C-type AlP3O9: theory against experiment

Volume: lab: 11.39 Å³/atom (diffraction) | calculated: r2SCAN 11.48 Å³/atom; r2SCAN+rVV10 11.27 Å³/atom
Density: lab: 2.9 g/cm³ (monoclinic, single crystal, direct density measurement) | calculated: r2SCAN+rVV10 2.99 g/cm³; r2SCAN 2.94 g/cm³